compound  symmetry  case  theory  remark  result  experimental value
Pb4Ge3Sn  R3m  -  PET-MAD-S 1.6 (machine-learned potential)  -  bulk modulus B 42 GPa  -
ReMoWS9  P3m1, No. 156  -  DFT-PBE  -  computed band gap 0.00 eV  -
Al2GaN3  P3m1, No. 156  -  DFT-r2SCAN  -  minimum optical phonon frequency ω_min at the Γ point (imaginary modes negative) 95.21 1/cm; mean high-frequency relative permittivity 4.564; static refractive index n(0) averaged over directions 2.136; birefringence n∥ − n⊥ relative to the optic axis 0.036  Al2GaN3 (alloy, P63mc): refractive index = 2.211 (film, along c, prism coupling at 632.8 nm)
MgHg2N2  P-3m1, No. 164  -  DFT-PBE  -  atomic volume 14.7 Å3/atom  -
Mg3SSeTe  P3m1, No. 156  -  GW (G₀W₀@PBE)  -  computed band gap 2.66 eV  -
Mo2CrN3  Cmc21  -1.2% biaxial strain in the (001) plane  DFT-r2SCAN  -  electronic DOS in a window of about ±0.4 eV centered on the Fermi energy 0.604 states/eV per atom; total energy per atom referenced to zero strain 5.046 meV/atom; half-trace of the in-plane stress tensor (compression negative) -7.511 GPa  -
AgBiCl4  -  sheet  PBE+D3  -  ionization potential (IP) 6.20 eV  -
hcp Au  P63/mmc  -  DFT-PBEsol  -  ρ_calc 19.24 g/cm3; mean nearest-neighbour distance 2.859 angstrom; a 2.859 angstrom; lattice constant c 4.802 angstrom; average Au-site bond length (12 nearest neighbors) 2.886 angstrom  a = 2.9, c = 4.88 Å (diffraction); Au (fc cubic, Fm-3m): density = 19.3 g/cm³ (293 K)
InGa2AlO6  R3  +2% uniaxial strain along [0001]  DFT-PBEsol  -  computed Eg^dir 2.336 eV  -
ordered Cd0.5Mg0.5S0.75Te0.25  P3m1, No. 156  -  HSEsol  -  computed Eg^dir 1.050 eV  -
hexagonal-diamond Ge  P63/mmc  +2.4% biaxial strain in the (10-10) plane  DFT-HSE06  doubtful: the step to a band edge, which was taken from another method's bands, may not hold here  computed band gap 0.00 eV  -
SrCaCu2O4  I4/mmm  -1% biaxial strain in the (001) plane  DFT-PBE  -  a 5.484 angstrom; lattice constant c 6.725 angstrom; ρ_calc 5.236 g/cm3; mean nearest-neighbour distance 2.096 angstrom; minimum first-shell distance around O 1.939 angstrom; maximum distance from O to its first-shell neighbors 1.939 angstrom  -
TiMoN2  P-6, No. 174  -  MS2  doubtful  electronic DOS in a window of about ±0.4 eV centered on the Fermi energy 0.204 states/eV per atom  -
Ti2CuAl  Cmmm, No. 65  +1.2% uniaxial deformation along [100]  DFT-PBEsol  -  atomic volume 14.8 Å3/atom  -
orthorhombic SiS2  Ibam  at 8 GPa  DFT-HSE06  -  computed Eg^dir 3.220 eV  -
TaMo2CN2  Cm  +0.8% biaxial strain in the (100) plane  PET-OMat-S (machine-learned potential)  -  total energy per atom referenced to zero strain 2.799 meV/atom; half-trace of the in-plane stress tensor (compression negative) 5.328 GPa  -
Ta2O5  Pmmn  +2.25% biaxial strain in the (010) plane, other dimensions held  DFT-PBE  -  mean nearest-neighbour distance 1.916 angstrom; minimum first-shell distance around Ta 1.847 angstrom; maximum distance from Ta to its first-shell neighbors 2.219 angstrom  -
Ti3AlSi  Pm-3m, No. 221  -  DFT-PBE  -  ρ_calc 3.397 g/cm3; mean nearest-neighbour distance 2.489 angstrom; a 4.597 angstrom; average Si-site bond length (6 nearest neighbors) 2.298 angstrom  -
Pt2GeNi  Pmn2_1, No. 31  -  DFT-PBE  -  atomic volume 15.3 Å3/atom  -
Zr4CrC2N3  I4/mmm  -  SCAN  -  computed band gap 0.00 eV  -
VS2  -  nanosheet  DFT-PBE  doubtful  net magnetization 0.05 μB per atom  -
GeSi2N4  Pm  +1.5% uniaxial strain along [100]  DFT-PBEsol  -  a 7.874 angstrom; cell length b 2.962 angstrom; lattice constant c 7.754 angstrom; ρ_calc 3.931 g/cm3; mean nearest-neighbour distance 1.758 angstrom; minimum first-shell distance around Ge 1.798 angstrom  -
Ga4Al2P3As3  Cm, No. 8  -  PET-OMat-S (machine-learned potential)  -  minimum optical phonon frequency ω_min at the Γ point (imaginary modes negative) 65.46 1/cm  -
rock-salt MgS  Fm-3m, No. 225  (111) in-plane biaxial strain of +2.25%  PBE+D3(BJ)  without LO-TO splitting  highest Γ-point phonon frequency 233 1/cm  unstrained MgS (Fm-3m): highest zone-centre phonon = 240 cm⁻¹ (infrared spectroscopy)
SrPt3O6  Cmmm, No. 65  lattice parameters set to CaPt3O6 values  DFT-PBEsol  -  mean nearest-neighbour distance 2.010 angstrom; average Sr-site bond length (8 nearest neighbors) 2.447 angstrom  -
Ti3WGe8  Amm2, No. 38  -  SevenNet-0 (machine-learned potential)  doubtful: it relaxed to a cell whose proportions differ from the given one's by over 8%; without LO-TO splitting  highest Γ-point phonon frequency 234 1/cm  -
TiTaCo3Al3  R-3m  -  SCAN  doubtful: it includes the strain energy of another functional's geometry  E_form -0.24 eV per atom  -
Pb2SnHfO6  R3m, No. 160  -3% uniaxial deformation along [11-20]  DFT-PBEsol  doubtful  harmonic average of the effective mass of holes over crystal directions 0.947 mₑ  -
Cs2HfCl3I3  R3m, No. 160  -  DFT-PBEsol  -  E_form -1.77 eV per atom  -
orthorhombic La2Ti2O7  Cmc2_1, No. 36  -3.6% uniaxial deformation along [010]  WC  -  harmonic average of the effective mass of holes over crystal directions 1.959 mₑ  -
W2MoSi6  C2/m, No. 12  -  DFT-PBEsol  -  Debye temperature from elastic wave velocities 654.4 K  -
ZrRuN2  R-3m, No. 166  +1.5% uniaxial deformation along [11-20]  HSE06@PBE  -  computed Eg^dir 1.913 eV  -